Simulation summary

Q: What does optB88-vdW give for phenakite-type Li₂BeF₄?
A: The calculated band gap is 7.68 eV.

Q: What does r2SCAN give for LaCuOS (P4/nmm, no. 129)?
A: The calculated band gap is 1.93 eV.
Experiment gives it a band gap of 3.1 eV (ZrCuSiAs type).

Task: estimate the r²SCAN0 result for NaSb (P2₁/c, no. 14).
Answer: calculated band gap 1.73 eV
In experiments on it, the band gap is 0.8 eV (monoclinic, approximate).

Q: What does r²SCAN0 give for rock-salt ScN (Fm-3m)?
A: The calculated band gap is 1.84 eV.
As measured, it has a band gap of 1.2 eV (rock salt, ARPES).